{"compound": "rhombohedral CaAgSeCl", "space_group": "R3̄m, no. 166", "system": "Pb dopant on an Ag site (Pb_Ag), substituted fraction x = 1/8", "method": "r2SCAN+rVV10", "total magnetization of the cell [μ_B]": 0.949, "highest spin moment of any atom [μ_B]": 0.108}
{"compound": "HfTiCu", "system": "(110) film, about 11 Å thick, with Pd for the outermost Cu", "method": "GGA-PBEsol", "DOS within ~0.2 eV of EF [states/eV per atom]": 1.019, "spin polarization around the Fermi energy [%]": 14.36, "highest spin moment of any atom [μ_B]": 0.330}
{"compound": "orthorhombic MgPd₆Zn₅", "space_group": "Cmmm, no. 65", "method": "GGA-PBEsol", "remark": "without LO-TO splitting", "ω_max(Γ) [cm^-1]": 300}
{"compound": "hexagonal Zr₆GaBi₂", "space_group": "P6̄2m, no. 189", "method": "GGA-PBEsol", "E_form [eV/atom]": -0.5}
{"compound": "orthorhombic Pb₅Sn₂Se₇", "space_group": "Immm, no. 71", "system": "neutral Se monovacancy (V_Se) (site 3 of 4), 28-atom cell, μi = μi(pure element)", "method": "HSE", "remark": "doubtful: it includes the strain energy of another functional's geometry", "formation energy E_f [eV]": 2.4}
{"compound": "tetragonal Cu₄TiTe₄", "space_group": "I4̄2m, no. 121", "method": "GGA-PBEsol", "E_form [eV/atom]": -0.3}
{"compound": "orthorhombic IrNiCu₂Al₄", "space_group": "Cmm2, no. 35", "system": "Pt dopant on an Ir site (Pt_Ir), substituted fraction x = 1/4", "method": "r²SCAN", "DOS within ~0.4 eV of EF [states/eV per atom]": 0.264}
{"compound": "zircon-type ZrSiO₄", "system": "Ag dopant on a Si site (Ag_Si), substituted fraction x = 1/6", "method": "HSE", "calculated largest energy gap near the Fermi level [eV]": 3.138, "calculated HOMO-LUMO gap [eV]": 1.904, "total magnetization of the cell [μ_B]": 1, "highest spin moment of any atom [μ_B]": 0.367, "experimental value": "undoped ZrSiO4 (I41/amd): band gap 7.1 eV (estimate from synchrotron-excited luminescence spectra)"}